First-principles data

Formula	Symmetry	experimental value	Theory	Remark	Result
Ni3S4	Fd-3m	-	optB86b-vdW	-	Ni spin moment 0.00 μ_B
Ni3TeO6	R3, no. 146	ordered moment = 1.93 μB (for Ni, 1.5 K, neutron powder diffraction)	PBE+D3	D3 may have made this false	Ni spin moment 1.49 μ_B
CdCl2-type NiCl2	R-3m	ordered moment = 2.11 μB (for Ni)	PBE0	-	Ni spin moment 1.68 μ_B
ilmenite NiTiO3	R-3, no. 148	ordered moment = 2.3 μB (for Ni, neutron diffraction)	r2SCAN	-	Ni spin moment 1.62 μ_B
trirutile NiTa2O6	-	ordered moment = 1.6 μB (for Ni, 1.5 K, neutron powder diffraction)	MS2	-	Ni spin moment 1.64 μ_B
vaesite (NiS2)	-	ordered moment = 1.17 μB (for Ni, 4.2 K, neutron powder diffraction)	rev-vdW-DF2	-	Ni spin moment 0.51 μ_B
LaNi12B6	Cmc21, no. 36	-	r2SCAN+rVV10	-	Ni spin moment 0.00 μ_B
monoclinic NaNiO2	-	ordered moment = 1 μB (monoclinic Jahn-Teller distorted layered structure, powder, for Ni, neutron diffraction)	HSEsol	-	Ni spin moment 0.83 μ_B
NiCr2O4	Fd-3m, no. 227	NiCr2O4 (Fddd): ordered moment = 1.83 μB (for Ni, 2 K, neutron powder diffraction), ordered moment = 1.49 μB (for Cr, 2 K, neutron powder diffraction)	r2SCAN+D3	D3 may have made this false	Ni spin moment 1.58 μ_B; Cr spin moment 2.37 μ_B
millerite (NiS)	R3m	NiS (phase not stated): ordered moment = 1.7 μB (for Ni, antiferromagnetic phase, absolute moment)	HSEsol	-	Ni spin moment 1.11 μ_B
NiPS3	C2/m	ordered moment = 1.05 μB (for Ni, by neutron diffraction)	r2SCAN	-	Ni spin moment 1.40 μ_B
Heusler Ni2TiAl	-	-	r2SCAN	-	Ni spin moment 0.00 μ_B